Simulation summary

Crystal & Symmetry & System & Functional & Result & experiment \\
\hline
fcc calcium & - & at 4 GPa & DFT (PBEsol) & volume per atom 34.2 A^3/atom & Ca (Fm-3m) at ambient pressure: volume 43.34 Å³/atom (diffraction) \\
TaW & P2/m & - & DFT (PBEsol) & DOS near E_F (about ±0.2 eV) 0.770 states/eV per atom & - \\